Computed values

| Crystal | Symmetry | Theory | Remark | Result | measured |
|---|---|---|---|---|---|
| Co₃SiC | Cmcm, #63 | GGA-PBEsol | the magnetic order is undecided | maximum on-site magnetic moment 0.18 Bohr magnetons; spontaneous magnetization 0.04 T; magnitude of the spin polarisation P at the Fermi energy 3 %; lowest energy among non-FM spin configurations, referenced to FM 1 meV per magnetic atom | - |
| RbMnTe₂ | I4̄m2, #119 | r²SCAN | - | maximum on-site magnetic moment 4.16 Bohr magnetons; spontaneous magnetization 0.33 T; magnitude of the spin polarisation P at the Fermi energy 100 %; lowest energy among non-FM spin configurations, referenced to FM 31 meV per magnetic atom | - |
| Nb₂Fe | Cmmm, #65 | r²SCAN | - | maximum on-site magnetic moment 2.16 Bohr magnetons; spontaneous magnetization 0.28 T; magnitude of the spin polarisation P at the Fermi energy 22 %; lowest energy among non-FM spin configurations, referenced to FM 10 meV per magnetic atom | - |
| Mg₂CoCu₃ | P4̄3m, #215 | r²SCAN | the magnetic order is undecided | maximum on-site magnetic moment 1.84 Bohr magnetons; spontaneous magnetization 0.00 T; magnitude of the spin polarisation P at the Fermi energy 0.00 %; lowest energy among non-FM spin configurations, referenced to FM -3.1 meV per magnetic atom | - |
| HgNiO₃ | R3̄c, #167 | r²SCAN | - | maximum on-site magnetic moment 0.41 Bohr magnetons; spontaneous magnetization 0.00 T; magnitude of the spin polarisation P at the Fermi energy 99 %; lowest energy among non-FM spin configurations, referenced to FM 4 meV per magnetic atom | - |
| Sc₂Mn₅ | P1, #1 | r²SCAN | - | maximum on-site magnetic moment 3.96 Bohr magnetons; spontaneous magnetization 0.00 T; magnitude of the spin polarisation P at the Fermi energy 0.00 %; lowest energy among non-FM spin configurations, referenced to FM -186 meV per magnetic atom | - |
| CoMoF₆ | R3̄, #148 | r2SCAN+U+rVV10 | - | maximum on-site magnetic moment 2.64 Bohr magnetons; spontaneous magnetization 0.11 T; lowest energy among non-FM spin configurations, referenced to FM -27 meV per magnetic atom | - |
| Eu₃Hf₃Sb₄ | P3̄1m, #162 | r²SCAN | the magnetic order is undecided | maximum on-site magnetic moment 6.89 Bohr magnetons; spontaneous magnetization 0.84 T; magnitude of the spin polarisation P at the Fermi energy 39 %; lowest energy among non-FM spin configurations, referenced to FM 1 meV per magnetic atom | - |
| Cu₃RuO₅ | P2/m, #10 | r²SCAN | - | maximum on-site magnetic moment 0.82 Bohr magnetons; spontaneous magnetization 0.00 T; magnitude of the spin polarisation P at the Fermi energy 30 % | - |
| NiTeO₄ | P2₁/c, #14 | PBE0 | - | maximum on-site magnetic moment 1.72 Bohr magnetons; spontaneous magnetization 0.00 T; lowest energy among non-FM spin configurations, referenced to FM -13 meV per magnetic atom | - |
| Sc₂HfSi | I4̄, #82 | r²SCAN | the magnetic order is undecided | maximum on-site magnetic moment 0.28 Bohr magnetons; spontaneous magnetization 0.14 T; magnitude of the spin polarisation P at the Fermi energy 14 %; lowest energy among non-FM spin configurations, referenced to FM 1 meV per magnetic atom | - |
| Fe₄CoAl₄Ge | P4/m, #83 | r²SCAN | - | maximum on-site magnetic moment 1.95 Bohr magnetons; spontaneous magnetization 0.00 T; magnitude of the spin polarisation P at the Fermi energy 0.00 % | - |
| alpha-Cu₃(AsO₄)₂ | P2₁/c, #14 | r2SCAN+U | the magnetic order is undecided | maximum on-site magnetic moment 0.73 Bohr magnetons; spontaneous magnetization 0.08 T; lowest energy among non-FM spin configurations, referenced to FM -10 meV per magnetic atom | - |
| Mn4Ta2O9 | P-3c1 | r2SCAN+U | - | maximum on-site magnetic moment 4.22 Bohr magnetons; spontaneous magnetization 0.00 T; lowest energy among non-FM spin configurations, referenced to FM -40 meV per magnetic atom | ordered moment 4.8 μB (trigonal corundum-derived, for Mn, 1 K, powder neutron diffraction) |
| BaCuZnF₇ | P2₁/m, #11 | r²SCAN | - | maximum on-site magnetic moment 1.20 Bohr magnetons; spontaneous magnetization 0.00 T; lowest energy among non-FM spin configurations, referenced to FM -5.4 meV per magnetic atom | - |
| Ba₂NbMoO₆ | Fm3̄m, #225 | HSE | - | maximum on-site magnetic moment 1.54 Bohr magnetons; spontaneous magnetization 0.00 T; lowest energy among non-FM spin configurations, referenced to FM -116 meV per magnetic atom | - |
| La₃Nb₂Ge₂ | P2/m, #10 | r²SCAN | the magnetic order is undecided | maximum on-site magnetic moment 0.17 Bohr magnetons; spontaneous magnetization 0.03 T; magnitude of the spin polarisation P at the Fermi energy 15 %; lowest energy among non-FM spin configurations, referenced to FM 0.0 meV per magnetic atom | - |
| NiGaF₅ | Immm, #71 | r2SCAN+U | - | maximum on-site magnetic moment 1.74 Bohr magnetons; spontaneous magnetization 0.00 T; lowest energy among non-FM spin configurations, referenced to FM -6 meV per magnetic atom | - |
| La₃Mn₂N₆ | I4/mmm, #139 | r²SCAN | - | maximum on-site magnetic moment 2.20 Bohr magnetons; spontaneous magnetization 0.00 T; magnitude of the spin polarisation P at the Fermi energy 0.00 %; lowest energy among non-FM spin configurations, referenced to FM -11 meV per magnetic atom | - |
| CrIr₂MoO₁₀ | P1, #1 | r²SCAN | - | maximum on-site magnetic moment 0.94 Bohr magnetons; spontaneous magnetization 0.14 T; magnitude of the spin polarisation P at the Fermi energy 32 % | - |
| Ba2CrRuO6 | P63mc | r²SCAN | - | maximum on-site magnetic moment 2.11 Bohr magnetons; spontaneous magnetization 0.00 T; lowest energy among non-FM spin configurations, referenced to FM -339 meV per magnetic atom | - |
| Mn₂VO₄ | I4₁/amd, #141 | r2SCAN+U | - | maximum on-site magnetic moment 4.17 Bohr magnetons; spontaneous magnetization 0.00 T; lowest energy among non-FM spin configurations, referenced to FM -17.4 meV per magnetic atom | - |
| CaMnGe | P4/nmm | r²SCAN | - | maximum on-site magnetic moment 3.91 Bohr magnetons; spontaneous magnetization 0.00 T; lowest energy among non-FM spin configurations, referenced to FM -322 meV per magnetic atom | ordered moment 3.8 μB (powder, for Mn, neutron diffraction) |
| MgMn2Zn | F-43m | r²SCAN | - | maximum on-site magnetic moment 3.89 Bohr magnetons; spontaneous magnetization 0.01 T; magnitude of the spin polarisation P at the Fermi energy 21 %; lowest energy among non-FM spin configurations, referenced to FM -298 meV per magnetic atom | - |
| CuNiFeSnO₅ | Pmn2₁, #31 | r2SCAN+U | - | maximum on-site magnetic moment 3.73 Bohr magnetons; spontaneous magnetization 0.00 T; lowest energy among non-FM spin configurations, referenced to FM -144 meV per magnetic atom | - |
| Cr₂TeO₆ | P3̄1m, #162 | r2SCAN+rVV10 | - | maximum on-site magnetic moment 2.28 Bohr magnetons; spontaneous magnetization 0.00 T; lowest energy among non-FM spin configurations, referenced to FM -168.3 meV per magnetic atom | Cr2TeO6 (P42/mnm): ordered moment 2.45 μB (for Cr, 4.2 K) |
| Ba₃NiTe₄ | P6̄m2, #187 | r²SCAN | - | maximum on-site magnetic moment 1.00 Bohr magnetons; spontaneous magnetization 0.00 T; lowest energy among non-FM spin configurations, referenced to FM -17 meV per magnetic atom | - |
| CrAgIn₈ | P4mm, #99 | r²SCAN | - | maximum on-site magnetic moment 3.29 Bohr magnetons; spontaneous magnetization 0.00 T; magnitude of the spin polarisation P at the Fermi energy 1 % | - |
| Ba3Sr4La3Gd3NiTe12 | P1 | r²SCAN | the magnetic order is undecided | maximum on-site magnetic moment 7.10 Bohr magnetons; spontaneous magnetization 0.28 T; magnitude of the spin polarisation P at the Fermi energy 1 %; lowest energy among non-FM spin configurations, referenced to FM 2 meV per magnetic atom | - |
| ZnCo₃Fe₈O₁₆ | R3m, #160 | r2SCAN+U | - | maximum on-site magnetic moment 4.01 Bohr magnetons; spontaneous magnetization 1.20 T; lowest energy among non-FM spin configurations, referenced to FM -76.7 meV per magnetic atom | - |
| Cr2MoO7 | Cm | r²SCAN | the magnetic order is undecided | maximum on-site magnetic moment 1.85 Bohr magnetons; spontaneous magnetization 0.00 T; magnitude of the spin polarisation P at the Fermi energy 0.00 %; lowest energy among non-FM spin configurations, referenced to FM -1 meV per magnetic atom | - |
| YFe₃Si₂ | P6₃/mmc, #194 | r²SCAN | - | maximum on-site magnetic moment 2.77 Bohr magnetons; spontaneous magnetization 0.76 T; magnitude of the spin polarisation P at the Fermi energy 4 %; lowest energy among non-FM spin configurations, referenced to FM 10 meV per magnetic atom | - |